Simulation summary

Co2InSb in #4, under uniaxial strain of +0.75% in the [001] direction; r²SCAN; lattice parameter along the a axis: 4.952 angstrom; cell length b: 4.937 angstrom; lattice parameter c: 5.055 angstrom; ρ_calc: 9.545 g/cm^3; mean nearest-neighbour distance: 2.524 angstrom; shortest Co–X distance (X in the first shell): 2.494 angstrom
PbSi3CGe3 in #25; GGA-PBEsol; lattice parameter along the a axis: 3.889 angstrom; cell length b: 7.624 angstrom; lattice parameter c: 5.479 angstrom; ρ_calc: 5.330 g/cm^3; mean nearest-neighbour distance: 2.187 angstrom
LiAgS2 in #58, under uniaxial strain of -0.75% in the [001] direction; GGA-PBEsol; lattice parameter along the a axis: 6.096 angstrom; cell length b: 6.686 angstrom; lattice parameter c: 3.521 angstrom; ρ_calc: 4.141 g/cm^3; mean nearest-neighbour distance: 2.438 angstrom; shortest Ag–X distance (X in the first shell): 2.386 angstrom
VPt3Se8 in P2/m; PBE+D3(BJ); lattice parameter along the a axis: 5.082 angstrom; cell length b: 3.685 angstrom; lattice parameter c: 12.84 angstrom; ρ_calc: 8.753 g/cm^3; mean nearest-neighbour distance: 2.517 angstrom; β (conventional cell): 90.34 degrees
ZrHfCN in #8, (010) plane strained biaxially by +3%; r²SCAN; lattice parameter along the a axis: 11.14 angstrom; cell length b: 3.216 angstrom; lattice parameter c: 5.819 angstrom; ρ_calc: 9.568 g/cm^3; mean nearest-neighbour distance: 2.310 angstrom; shortest Zr–X distance (X in the first shell): 2.307 angstrom
filled skutterudite LaCo4Sb12; GGA-PBE; lattice parameter along the a axis: 9.214 angstrom
Zr2Nb3N5 in #166, under 4.5 GPa; r²SCAN; lattice parameter along the a axis: 3.161 angstrom; lattice parameter c: 38.38 angstrom; ρ_calc: 7.968 g/cm^3; mean nearest-neighbour distance: 2.219 angstrom; shortest N–X distance (X in the first shell): 2.196 angstrom; longest N bond length in the first coordination shell: 2.265 angstrom
ordered PtSe1.25Te0.75 in #156, under uniaxial strain of +2% in the [1-100] direction; PBE+D3(BJ); lattice parameter along the a axis: 3.939 angstrom; lattice parameter c: 19.39 angstrom; ρ_calc: 10.06 g/cm^3; mean nearest-neighbour distance: 2.594 angstrom; shortest Te–X distance (X in the first shell): 2.639 angstrom; longest Te bond length in the first coordination shell: 2.685 angstrom
ordered ZnS0.5Se0.5 in #156; GGA-PBEsol; lattice parameter along the a axis: 3.881 angstrom; lattice parameter c: 6.380 angstrom; ρ_calc: 4.825 g/cm^3; mean nearest-neighbour distance: 2.352 angstrom
Li3Ni3SiO8 in #10; PBE+U; lattice parameter along the a axis: 5.067 angstrom; cell length b: 5.537 angstrom; lattice parameter c: 5.148 angstrom; β (conventional cell): 111.1 degrees
MnP-type NiSi in #62, under uniaxial strain of -0.5% in the [010] direction; GGA-PBEsol; lattice parameter along the a axis: 5.149 angstrom; cell length b: 3.299 angstrom; lattice parameter c: 5.562 angstrom; ρ_calc: 6.101 g/cm^3; mean nearest-neighbour distance: 2.266 angstrom; shortest Ni–X distance (X in the first shell): 2.266 angstrom [experiment: NiSi (Pnma): a = 5.15, b = 3.35, c = 5.6 Å (powder, X-ray diffraction, on the paper's own axes); unstrained NiSi (B31 (MnP type), Pnma): density 5.86 g/cm³]
KNbO3 in Pm-3m; GGA-PBE; lattice parameter along the a axis: 4.025 angstrom; ρ_calc: 4.584 g/cm^3; mean nearest-neighbour distance: 2.179 angstrom; shortest Nb–X distance (X in the first shell): 2.013 angstrom; longest Nb bond length in the first coordination shell: 2.013 angstrom [experiment: a = 4.023 Å (cubic), density 4.634 g/cm³ (cubic perovskite, calculated from crystal structure)]
Sr2F3Cl in #160; GGA-PBEsol; lattice parameter along the a axis: 4.101 angstrom; lattice parameter c: 24.20 angstrom; ρ_calc: 3.784 g/cm^3; mean nearest-neighbour distance: 2.487 angstrom
CuIn2Al3O8 in #8, (001) plane strained biaxially by -1.5%; LDA; lattice parameter along the a axis: 16.51 angstrom; cell length b: 3.170 angstrom; lattice parameter c: 5.704 angstrom; ρ_calc: 5.614 g/cm^3; mean nearest-neighbour distance: 1.864 angstrom; shortest O–X distance (X in the first shell): 1.761 angstrom
FePtGe2 in #4, (001) plane strained biaxially by +1.2%; GGA-PBE; lattice parameter along the a axis: 4.848 angstrom; cell length b: 4.766 angstrom; lattice parameter c: 5.221 angstrom; ρ_calc: 10.91 g/cm^3; mean nearest-neighbour distance: 2.446 angstrom; shortest Fe–X distance (X in the first shell): 2.417 angstrom
Ba2MnSO6 in #225; PBE+U; lattice parameter along the a axis: 7.954 angstrom
PtNiSi2 in #31, (100) plane strained biaxially by +0.8%; GGA-PBE; lattice parameter along the a axis: 3.489 angstrom; cell length b: 5.446 angstrom; lattice parameter c: 5.883 angstrom; ρ_calc: 9.209 g/cm^3; mean nearest-neighbour distance: 2.370 angstrom; shortest Ni–X distance (X in the first shell): 2.373 angstrom
PbSnHf2O6 in #123, under 6 GPa; GGA-PBEsol; lattice parameter along the a axis: 4.059 angstrom; lattice parameter c: 8.118 angstrom; ρ_calc: 9.672 g/cm^3; mean nearest-neighbour distance: 2.196 angstrom; shortest Sn–X distance (X in the first shell): 2.863 angstrom; longest Sn bond length in the first coordination shell: 2.870 angstrom
Na3Ag2F5 in #71, under uniaxial strain of +2% in the [001] direction; GGA-PBE; lattice parameter along the a axis: 3.347 angstrom; cell length b: 4.827 angstrom; lattice parameter c: 17.80 angstrom; ρ_calc: 4.384 g/cm^3; mean nearest-neighbour distance: 2.374 angstrom; shortest Na–X distance (X in the first shell): 2.313 angstrom
LiFeAs in #129, under uniaxial strain of +1.5% in the [001] direction; GGA-PBEsol; lattice parameter along the a axis: 3.733 angstrom; lattice parameter c: 6.187 angstrom; ρ_calc: 5.304 g/cm^3; mean nearest-neighbour distance: 2.458 angstrom; shortest As–X distance (X in the first shell): 2.323 angstrom; longest As bond length in the first coordination shell: 2.323 angstrom [experiment: unstrained LiFeAs (tetragonal, P4/nmm): a = 3.77, c = 6.351 Å (powder X-ray diffraction)]
LuV2Zn9 in #141; GGA-PBE; lattice parameter along the a axis: 10.54 angstrom; lattice parameter c: 6.966 angstrom
ScMn6Ge6 in P6/mmm; GGA-PBE; lattice parameter along the a axis: 5.124 angstrom; lattice parameter c: 8.100 angstrom; ρ_calc: 7.307 g/cm^3; mean nearest-neighbour distance: 2.540 angstrom; shortest Ge–X distance (X in the first shell): 2.503 angstrom; longest Ge bond length in the first coordination shell: 2.743 angstrom [experiment: a = 5.161, c = 8.076 Å (diffraction)]
WSTe, sheet; GGA-PBEsol; lattice parameter along the a axis: 3.317 angstrom; mean nearest-neighbour distance: 2.514 angstrom; thickness excluding van der Waals radii: 3.386 angstrom
SbNbSe4, sheet; GGA-PBE; lattice parameter along the a axis: 3.728 angstrom; cell length b: 6.829 angstrom; mean nearest-neighbour distance: 2.637 angstrom; thickness excluding van der Waals radii: 3.138 angstrom; shortest Nb–X distance (X in the first shell): 2.586 angstrom; longest Nb bond length in the first coordination shell: 2.640 angstrom